Simulation summary

## shcherbinaite (vanadium(V) oxide), two-dimensional structure, 1 monolayer
PBE+D3(BJ) results
E_form: -2.2 eV per atom

## Sn₂GeSi in R3m, no. 160, (11-20) face, H-terminated 4.3 Å slab
DFT (PBEsol) results
distance between the slab's top and bottom atomic planes, not counting H: 2.133 Å
d_min (non-H atoms only): 2.570 Å

## cubic antiperovskite Ca3GeO in Pm-3m
DFT (PBE) results
volume: 21 Å3/atom
experiment: volume = 21.14 Å³/atom (diffraction)

## Ti₄PbCaBa₂O₁₂ in I4/mmm, no. 139
r²SCAN+rVV10 results
remark: doubtful: it includes the strain energy of another functional's geometry
alloy formation enthalpy from the P4/mmm parent compounds BaCaTi₂O₆ and BaPbTi₂O₆: 1.807 meV/atom

## ε-indium monoselenide
DFT (r2SCAN) results
calculated bandgap: 0.7 eV
experiment: band gap = 1.31 eV (4 K, near-band-edge photoluminescence peak)

## Ti₂Hf in C2/m, no. 12, (100) face, 21.2 Å thick
DFT (LDA) results
density of states N(E) averaged over approximately EF ± 0.2 eV: 1.284 states/eV per atom

## AgKO₂ in P2₁/c, no. 14, (010) face, 7.4 Å thick
DFT (PBEsol) results
γ_surf: 0.7 J m⁻²

## příbramite (copper antimony diselenide), (010) face, 8.1 Å thick
DFT (PBEsol) results
electron affinity χ: 4.4 eV
experiment: CuSbSe2 (Pnma): electron affinity = 3.84 eV (hydrazine solution-processed film, from valence band edge plus gap)

## pyrite-type platinum diantimonide in Pa-3, no. 205, Ga_Pt center, 1 out of 8
DFT (PBE) results
density of states N(E) averaged over approximately EF ± 0.4 eV: 0.327 states/eV per atom

## Ga₃InS₄ in P3m1, no. 156, V_Ga× center (site 2 of 3), 32-atom simulation cell, with respect to the elemental phases
PBE+D4 results
remark: doubtful: it includes the strain energy of another functional's geometry
E_form: 3.5 eV

## NbHf₂TiO₈ in C2/m, no. 12
PBEsol+U results
magnetization M: 0.1 Bohr magnetons per atom

## Co₂YB₂ in I4/mmm, no. 139, Fe_Co center, 1 out of 10
DFT (PBE) results
remark: doubtful: it includes the strain energy of another functional's geometry
substitutional energy: 0.3 eV